DFT results

Crystal  Space group  System  lab value  Theory  Remark  Result
rhombohedral MgAl₂Se₄  R3̄m, #166  300 K  -  r2SCAN+rVV10  -  median v_g of heat-carrying phonons along the direction of lowest κ 1.7 km/s; median τ_ph (heat carriers, lowest-κ direction) 100 ps
orthorhombic ordered In₂Se₀.₅S₂.₅  Pmmn, #59  -  -  HSE06+SOC  -  intrinsic S at T = 900 K (DOS scattering model) -683 μV/K
γ-orthorhombic B  -  -  B (phase not stated): linear thermal expansion coefficient 4.8 10⁻⁶/K (polycrystal, 298 to 573 K)  r2SCAN  -  average linear thermal expansion coefficient at 200 K 2.6 10⁻⁶/K; average linear thermal expansion coefficient at 300 K 4.6 10⁻⁶/K; average linear thermal expansion coefficient at 400 K 6.0 10⁻⁶/K; average linear thermal expansion coefficient at 500 K 7.0 10⁻⁶/K; average linear thermal expansion coefficient at 700 K 8.0 10⁻⁶/K; average linear thermal expansion coefficient at 1000 K 8.7 10⁻⁶/K
SrPtWO6  P312  -  -  r2SCAN  -  C11 206 GPa; C12 114 GPa; C13 69.3 GPa; C33 103 GPa; C44 40.1 GPa; C15 11.9 GPa
triclinic Ba₃Al₄O₉  P1̄, #2  -  -  r2SCAN  -  mean atomic volume 15.9 Å3/atom
triclinic Bi₄MgO₈  P1, #1  -  -  HSE06  -  electronic contribution to the dielectric constant 5.42; refr. index 2.33; birefringence δ 0.210; sub-bandgap reflectance 0.159; electronic polarizability 28.8 Å³ per formula unit
xenotime YPO4  I41/amd  at 300 K  -  r2SCAN  -  frequency at 50% cumulative lattice thermal conductivity for 100 nm grains 118 1/cm; frequency at 90% cumulative lattice thermal conductivity for 100 nm grains 241 1/cm
triclinic CuZnW₂O₈  P1, #1  600 K  -  r2SCAN  -  frequency at 50% cumulative lattice thermal conductivity for 100 nm grains 66 1/cm; frequency at 90% cumulative lattice thermal conductivity for 100 nm grains 385 1/cm
tetragonal Ba₂ZnSe₂F₂  P4̄m2, #115  -  -  r2SCAN  signs depend on the cell's orientation  r13 (ionic) -1.24 pm/V; r51 (ionic) -0.07 pm/V
CuNiF4  P21/c  at 600 K  -  r2SCAN+U  -  frequency at 50% cumulative lattice thermal conductivity for 100 nm grains 87 1/cm; frequency at 90% cumulative lattice thermal conductivity for 100 nm grains 219 1/cm
rhombohedral Cs₄PbCl₆  R3̄c, #167  -  -  r2SCAN+rVV10  -  1D u_rms(Cs) at 298 K 0.175 Å; 1D u_rms(Pb) at 298 K 0.138 Å; 1D u_rms(Cl) at 298 K 0.173 Å
Cs2Ag2ThSe4  C2/m  at 300 K  -  r2SCAN+rVV10  -  frequency at 50% cumulative lattice thermal conductivity 31 1/cm; frequency at 90% cumulative lattice thermal conductivity 57 1/cm
MgZn2P2  P-3m1  electrons  -  r2SCAN+SOC  The undoped crystal's own electrons and holes change the coefficient by 10 μV/K or more up to 10¹⁸ per cm³ at 900 K, and the second set's often at heavier doping and lower temperature too. Those values hang on the gap, and on giving electrons and holes the same relaxation time. r2SCAN usually makes a gap too narrow. HSE06 gives these bands a gap of 1.22 eV  S at carrier concentration 1e+18 cm⁻³ and T = 900 K -557 μV/K; S at carrier concentration 1e+19 cm⁻³ and T = 900 K -450 μV/K; S at carrier concentration 1e+20 cm⁻³ and T = 900 K -261 μV/K; S at carrier concentration 1e+21 cm⁻³ and T = 900 K -106 μV/K
monoclinic BaNdInO₄  P2₁/c, #14  -  volume 15.78 Å³/atom (293 K, diffraction)  r2SCAN  -  mean atomic volume 16.0 Å3/atom
monoclinic Ag₃VO₄  -  -  -  r2SCAN  -  electronic contribution to the dielectric constant 5.70; ionic permittivity 4.72; refr. index 2.39; birefringence δ 0.141; sub-bandgap reflectance 0.168; electronic polarizability 16.9 Å³ per formula unit
rhombohedral Cu₃Mg₂SbO₆  R3̄c, #167  -  -  HSE06  -  electronic contribution to the dielectric constant 4.26; refr. index 2.06; birefringence δ 0.159; sub-bandgap reflectance 0.120; electronic polarizability 17.7 Å³ per formula unit
cubic Ag₃AsS₄  P4̄3n, #218  hole carriers  -  HSE06+SOC  -  S at carrier concentration 1e+18 cm⁻³ and T = 300 K 646 μV/K; S at carrier concentration 1e+19 cm⁻³ and T = 300 K 449 μV/K; S at carrier concentration 1e+20 cm⁻³ and T = 300 K 256 μV/K; S at carrier concentration 1e+21 cm⁻³ and T = 300 K 94 μV/K
AgNi2CoF8  Cmmm  -  -  r2SCAN+U  -  average phonon frequency 257 1/cm; Debye temperature from the mean lattice vibrational frequency 492 K; widest phononic band gap 0 1/cm; energy of zero-point lattice vibrations 47.7 meV/atom; specific heat at constant volume at 298 K 0.593 kJ/(kg K)
Rb3Mn2Br7  I4/mmm  -  -  r2SCAN+U+rVV10  has imaginary modes  min. phonon freq. (imag. as negative) -10 1/cm; maximum phonon frequency 212 1/cm; highest zone-center longitudinal optical phonon frequency 212 1/cm
monoclinic Sr₂AuP  P2₁/m, #11  hole carriers  -  r2SCAN+SOC  The undoped crystal's own electrons and holes change the coefficient by 10 μV/K or more up to 10¹⁹ per cm³ at 900 K, and the second set's often at heavier doping and lower temperature too. Those values hang on the gap, and on giving electrons and holes the same relaxation time. r2SCAN usually makes a gap too narrow. HSE06 gives these bands a gap of 1.18 eV  max. power factor/τ (T = 300 K) 19 ×10¹⁰ W/(m K² s); max. power factor/τ (T = 600 K) 44 ×10¹⁰ W/(m K² s); max. power factor/τ (T = 900 K) 58 ×10¹⁰ W/(m K² s)
rhombohedral SrGeF₆  R3̄, #148  free carriers (electrons)  -  HSE06+SOC  -  S at carrier concentration 1e+18 cm⁻³ and T = 600 K -520 μV/K; S at carrier concentration 1e+19 cm⁻³ and T = 600 K -324 μV/K; S at carrier concentration 1e+20 cm⁻³ and T = 600 K -144 μV/K
SD-Li₂PO₂N  -  -  -  r2SCAN  -  max. thickness-shear k² 5.0 %; maximum effective transverse piezoelectric stress constant of a clamped thin film 0.61 C/m²; maximum thin-film energy harvesting figure of merit 5.2 GPa
2H-NbS₂  P6₃/mmc, #194  S 2p3/2 XPS peak  -  HSE06  -  binding energy with respect to the top of the valence band 160.49 eV
Zr3Ni4Ge4  Immm  -  -  r2SCAN  -  superconducting transition temperature for μ* = 0.10 0.00 K; superconducting transition temperature for μ* = 0.16 0.00 K
BSeF  P3m1  -  -  r2SCAN+rVV10  -  vibrational free energy F_vib at T = 50 K 73 meV/atom; vibrational free energy F_vib at T = 100 K 70 meV/atom; vibrational free energy F_vib at T = 200 K 58 meV/atom; vibrational free energy F_vib at T = 298 K 39 meV/atom; vibrational free energy F_vib at T = 600 K -55 meV/atom; vibrational free energy F_vib at T = 1000 K -234 meV/atom
trigonal BaCa₂MgSi₂O₈  P3̄m1, #164  free carriers (electrons)  -  HSE06+SOC  -  S at carrier concentration 1e+18 cm⁻³ and T = 900 K -534 μV/K; S at carrier concentration 1e+19 cm⁻³ and T = 900 K -338 μV/K; S at carrier concentration 1e+20 cm⁻³ and T = 900 K -161 μV/K
2H-CuGaO2  P63/mmc  -  -  HSE06  -  electronic contribution to the dielectric constant 4.75; refr. index 2.18; birefringence δ 0.238; sub-bandgap reflectance 0.138; electronic polarizability 5.78 Å³ per formula unit
monoclinic Ba₂P₇Cl  P2₁/m, #11  -  volume 25.27 Å³/atom (diffraction)  r2SCAN+rVV10  -  mean atomic volume 25.2 Å3/atom
monoclinic CsCu₂Sc₃Te₆  C2/m, #12  hole carriers  -  r2SCAN+SOC  The undoped crystal's own electrons and holes change the coefficient by 10 μV/K or more up to 10¹⁹ per cm³ at 300 K, up to 10¹⁹ at 600 K and up to 10²⁰ at 900 K, and the second set's often at heavier doping and lower temperature too. Those values hang on the gap, and on giving electrons and holes the same relaxation time. r2SCAN usually makes a gap too narrow. HSE06 gives these bands a gap of 0.47 eV  S at carrier concentration 1e+18 cm⁻³ and T = 900 K 14 μV/K; S at carrier concentration 1e+19 cm⁻³ and T = 900 K 29 μV/K; S at carrier concentration 1e+20 cm⁻³ and T = 900 K 101 μV/K
tetragonal Ag₄TiSe₄  I4̄2m, #121  free carriers (electrons)  -  r2SCAN+SOC  The undoped crystal's own electrons and holes change the coefficient by 10 μV/K or more up to 10¹⁸ per cm³ at 900 K, and the second set's often at heavier doping and lower temperature too. Those values hang on the gap, and on giving electrons and holes the same relaxation time. r2SCAN usually makes a gap too narrow. HSE06 gives these bands a gap of 1.92 eV  S at carrier concentration 1e+18 cm⁻³ and T = 600 K -675 μV/K; S at carrier concentration 1e+19 cm⁻³ and T = 600 K -477 μV/K; S at carrier concentration 1e+20 cm⁻³ and T = 600 K -283 μV/K; S at carrier concentration 1e+21 cm⁻³ and T = 600 K -106 μV/K
orthorhombic Ba₄Mn₂O₇  Cmce, #64  -  -  r2SCAN+U and HSE06  -  static dielectric constant κ 15.4
triclinic C₆H₄CuN₅  P1̄, #2  -  -  r2SCAN+rVV10  -  maximum phonon frequency 3211 1/cm; average phonon frequency 979 1/cm; Debye temperature from the mean lattice vibrational frequency 1878 K; widest phononic band gap 1516 1/cm; energy of zero-point lattice vibrations 182.0 meV/atom; specific heat at constant volume at 298 K 0.774 kJ/(kg K)